With MACE-MPA-0 (machine-learned potential), we obtain for MgHfRh4Zn2 (P4/mmm) a bulk modulus of 159 GPa.
With LDA, we obtain for BaMoO4 (#63) a bulk modulus of 47 GPa. In experiments on BaMoO4 (scheelite, I41/a), the bulk modulus is 56 GPa (high-pressure synchrotron powder X-ray diffraction).
Calculations on Sn5PbAs6 (Cm) with PET-MAD-S 1.6+D3(BJ) (machine-learned potential) yield a bulk modulus of 29 GPa.
With PET-OMat-S (machine-learned potential), we obtain for ordered RhSn1.5Ge0.5 (#42) a bulk modulus of 112 GPa.
Calculations on Pt2AgCu (#99) with PET-OMAD-S (machine-learned potential) yield a bulk modulus of 187 GPa.
With r²SCAN, we obtain for MgTe (#225) a bulk modulus of 51 GPa.
With PET-MAD-S 1.6 (machine-learned potential), we obtain for Sc2Pd2HgAu (#38) a bulk modulus of 106 GPa.
With PET-OMat-S (machine-learned potential), we obtain for In4P2BiSb (#156) a bulk modulus of 41 GPa.
Calculations on Rb2TlInBr4 (P2/m) with MACE-MPA-0 (machine-learned potential) yield a bulk modulus of 15 GPa.
With LDA, we obtain for LiScTe2 (#164) a bulk modulus of 42 GPa.
With rVV10, we obtain for GaPSe4 (P-42c) a bulk modulus of 19 GPa.
Calculations on NbIrTiAl (F-43m) with HSE (remark: not the ground state) yield a bulk modulus of 196 GPa.
With PET-OMat-S (machine-learned potential), we obtain for Ca3La3Rh3PdPt2 (#5) a bulk modulus of 65 GPa.
Calculations on TiPdSi2 (#31) with PET-OMat-S (machine-learned potential) yield a bulk modulus of 147 GPa.
Calculations on Li2AlInSe4 (I-4) with PET-OMAD-S (machine-learned potential) yield a bulk modulus of 35 GPa.
With optB88-vdW, we obtain for LiPd2H (#227) a bulk modulus of 73 GPa.
Calculations on CsRbTeF4Br2 (#119) with GGA-PBEsol yield a bulk modulus of 13 GPa.
Calculations on Zn2CdHgS4 (#111) with Stillinger-Weber (force field) yield a bulk modulus of 76 GPa.
Calculations on CuPdIn (C2/m) with GGA-PBEsol yield a bulk modulus of 138 GPa.
With MACE-MPA-0 (machine-learned potential), we obtain for Hg3Mn3Se4Te2 (#156) (remark: not the ground state) a bulk modulus of 39 GPa.
Calculations on MoW2AlN4 (#156) with PET-OMat-S (machine-learned potential) yield a bulk modulus of 256 GPa.
Calculations on Mg4AgPt3Sb4 (#215) with GGA-PBEsol yield a bulk modulus of 90 GPa.
Calculations on Ag2Al2STeSe2 (#5) with GGA-PBEsol yield a bulk modulus of 60 GPa.
Calculations on Zn2GeSiP4 (#82) with SevenNet-l3i5 (machine-learned potential) yield a bulk modulus of 73 GPa.